According to GGA-PBEsol, Ba2YTaO6 (Fm-3m) has a Poisson's ratio (Hill) of 0.259, an aggregate compressional wave velocity VP of 6.116 km s⁻¹, a transverse wave speed cT in a polycrystalline solid of 3.488 km s⁻¹ and an elastic Debye temperature θD of 468.2 K. As measured, InP (F-43m) has a Poisson's ratio of 0.292 (isotropic average of measured elastic constants), a microindentation hardness of 4.1 GPa, a longitudinal speed of sound of 5.13 km/s, a transverse speed of sound of 3.1 km/s (zincblende, 300 K) and a Debye temperature of 321 K. According to r2SCAN+D3(BJ), zinc blende InP (F-43m) has a Poisson's ratio (Hill) of 0.290, a hardness (Vickers, empirical estimate) of 5.242 GPa, an aggregate compressional wave velocity VP of 4.959 km s⁻¹, a transverse wave speed cT in a polycrystalline solid of 2.698 km s⁻¹ and an elastic Debye temperature θD of 304.9 K. At the GGA-PBEsol level, Zr4CN3 (Pm-3m) shows a Poisson's ratio (Hill) of 0.238, an aggregate compressional wave velocity VP of 8.186 km s⁻¹, a transverse wave speed cT in a polycrystalline solid of 4.798 km s⁻¹ and an elastic Debye temperature θD of 691.0 K. In the lab, CaTiO3 (Pnma) shows a Debye temperature of 750 K. In the lab, CaTiO3 (perovskite, Pnma) shows a Poisson's ratio of 0.25, a longitudinal speed of sound of 8.84 km/s (isotropic aggregate) and a transverse speed of sound of 5.07 km/s (isotropic aggregate). According to GGA-PBEsol, cubic perovskite CaTiO3 has a Poisson's ratio (Hill) of 0.255, an aggregate compressional wave velocity VP of 9.215 km s⁻¹, a transverse wave speed cT in a polycrystalline solid of 5.285 km s⁻¹ and an elastic Debye temperature θD of 777.7 K. According to revPBE, Au4NBr (P-43m) has a Poisson's ratio (Hill) of 0.468, an aggregate compressional wave velocity VP of 2.213 km s⁻¹, a transverse wave speed cT in a polycrystalline solid of 0.542 km s⁻¹ and an elastic Debye temperature θD of 63.23 K. According to RPBE, CsCl-type MgY (started as CsCl type) has a Poisson's ratio (Hill) of 0.263. At the GGA-PBEsol level, the yttrium phosphide YP (Fm-3m) shows a Poisson's ratio (Hill) of 0.224, an aggregate compressional wave velocity VP of 6.206 km s⁻¹, a transverse wave speed cT in a polycrystalline solid of 3.700 km s⁻¹ and an elastic Debye temperature θD of 435.3 K. At the GGA-PBEsol level, the scandium tin carbide Sc3SnC (Pm-3m) shows a Poisson's ratio (Hill) of 0.183, an aggregate compressional wave velocity VP of 6.813 km s⁻¹, a transverse wave speed cT in a polycrystalline solid of 4.245 km s⁻¹ and an elastic Debye temperature θD of 531.7 K. At the GGA-PBE level, the lithium cadmium chloride Li6CdCl8 (Fm-3m) shows a Poisson's ratio (Hill) of 0.264, an aggregate compressional wave velocity VP of 4.372 km s⁻¹, a transverse wave speed cT in a polycrystalline solid of 2.477 km s⁻¹ and an elastic Debye temperature θD of 306.9 K. In experiments on CuZn (Pm-3m), the Poisson's ratio is 0.356 (298 K, adiabatic, Hill average of single-crystal elastic constants, ultrasonic). According to GGA-PBEsol, β-brass (CuZn) (Pm-3m) has a Poisson's ratio (Hill) of 0.370. Measurements on CdCr2Se4 (Fd-3m) find a Debye temperature of 237 K (polycrystal, calorimetric, low-temperature heat capacity). At the r²SCAN level, spinel CdCr2Se4 (Fd-3m) shows a Poisson's ratio (Hill) of 0.332, an aggregate compressional wave velocity VP of 4.448 km s⁻¹, a transverse wave speed cT in a polycrystalline solid of 2.231 km s⁻¹ and an elastic Debye temperature θD of 263.7 K. At the GGA-PBE level, intermetallic W2PtNi (Pmmm) shows a Poisson's ratio (Hill) of 0.343, an aggregate compressional wave velocity VP of 4.789 km s⁻¹, a transverse wave speed cT in a polycrystalline solid of 2.344 km s⁻¹ and an elastic Debye temperature θD of 320.7 K. In the lab, Y2O3 (Ia-3) shows a Poisson's ratio of 0.295 (293 K), a longitudinal speed of sound of 6.931 km/s (polycrystal, 99.7% dense, ultrasonic), a transverse speed of sound of 3.609 km/s (cubic, polycrystal, 298 K, resonance) and a Debye temperature of 451 K. According to GGA-PBE, cubic Y2O3 has a Poisson's ratio (Hill) of 0.303, an aggregate compressional wave velocity VP of 6.686 km s⁻¹, a transverse wave speed cT in a polycrystalline solid of 3.556 km s⁻¹ and an elastic Debye temperature θD of 478.3 K. In experiments on CdTe (F-43m), the Poisson's ratio is 0.4, the longitudinal speed of sound is 3.4 km/s (zincblende, 300 K), the transverse speed of sound is 1.7 km/s (zincblende, 300 K) and the Debye temperature is 163 K (sphalerite, 0 K). At the PBE+D3(BJ) level, cubic CdTe shows a Poisson's ratio (Hill) of 0.360, an aggregate compressional wave velocity VP of 3.163 km s⁻¹, a transverse wave speed cT in a polycrystalline solid of 1.478 km s⁻¹ and an elastic Debye temperature θD of 151.5 K. In the lab, NbFeSb (F-43m) shows a Debye temperature of 375 K (polycrystal, calorimetric, C/T vs T² fit below 11 K). According to r2SCAN+rVV10, NbFeSb (F-43m) has a Poisson's ratio (Hill) of 0.286, an aggregate compressional wave velocity VP of 5.896 km s⁻¹, a transverse wave speed cT in a polycrystalline solid of 3.228 km s⁻¹ and an elastic Debye temperature θD of 415.0 K. According to GGA-PBE, the barium sulfide BaS (Fm-3m) (on the lattice of PbS) has a Poisson's ratio (Hill) of 0.357. At the GGA-PBEsol level, cubic PbHfO3 (Pm-3m) shows a Poisson's ratio (Hill) of 0.281, an aggregate compressional wave velocity VP of 5.418 km s⁻¹, a transverse wave speed cT in a polycrystalline solid of 2.988 km s⁻¹ and an elastic Debye temperature θD of 412.7 K. According to GGA-PBE, the potassium tungsten chloride K2WCl6 (Fm-3m) has a Poisson's ratio (Hill) of 0.288, an aggregate compressional wave velocity VP of 2.569 km s⁻¹, a transverse wave speed cT in a polycrystalline solid of 1.401 km s⁻¹ and an elastic Debye temperature θD of 153.6 K. According to BLYP, LiCdF3 (Pm-3m) has a Poisson's ratio (Hill) of 0.376. When Si (Fd-3m) is measured, the Poisson's ratio is 0.22 (diamond, single crystal), the Knoop hardness is 1150 kgf/mm² (diamond, 300 K), the longitudinal speed of sound is 8430 m/s, the transverse speed of sound is 5.32 km/s (298 K, quasi-isotropic) and the Debye temperature is 658 K (value at 0 K). According to r²SCAN, diamond cubic Si (Fd-3m) has a Poisson's ratio (Hill) of 0.211, a hardness (Vickers, empirical estimate) of 10.48 GPa, an aggregate compressional wave velocity VP of 9.046 km s⁻¹, a transverse wave speed cT in a polycrystalline solid of 5.472 km s⁻¹ and an elastic Debye temperature θD of 662.0 K. At the GGA-PBE level, L12 PtCu3 (on the lattice of PtNi3) shows a Poisson's ratio (Hill) of 0.359, an aggregate compressional wave velocity VP of 4.945 km s⁻¹, a transverse wave speed cT in a polycrystalline solid of 2.316 km s⁻¹ and an elastic Debye temperature θD of 337.1 K. Experiment gives Ge (Fd-3m) a Poisson's ratio of 0.27 (diamond, 300 K), a microindentation hardness of 7.644 GPa, a longitudinal speed of sound of 5.41 km/s, a transverse speed of sound of 3.2 km/s (cubic) and a Debye temperature of 374 K. At the GGA-PBEsol level, diamond-cubic Ge (Fd-3m) shows a Poisson's ratio (Hill) of 0.214, a hardness (Vickers, empirical estimate) of 7.247 GPa, an aggregate compressional wave velocity VP of 4.992 km s⁻¹, a transverse wave speed cT in a polycrystalline solid of 3.012 km s⁻¹ and an elastic Debye temperature θD of 349.7 K. Experiment gives Mg2Ge (Fm-3m) a Debye temperature of 363 K. According to optB88-vdW, antifluorite Mg2Ge (Fm-3m) has a Poisson's ratio (Hill) of 0.164, an aggregate compressional wave velocity VP of 6.010 km s⁻¹, a transverse wave speed cT in a polycrystalline solid of 3.810 km s⁻¹ and an elastic Debye temperature θD of 444.7 K. At the GGA-PBEsol level, cubic PbZrO3 shows a Poisson's ratio (Hill) of 0.292, an aggregate compressional wave velocity VP of 5.921 km s⁻¹, a transverse wave speed cT in a polycrystalline solid of 3.207 km s⁻¹ and an elastic Debye temperature θD of 440.0 K.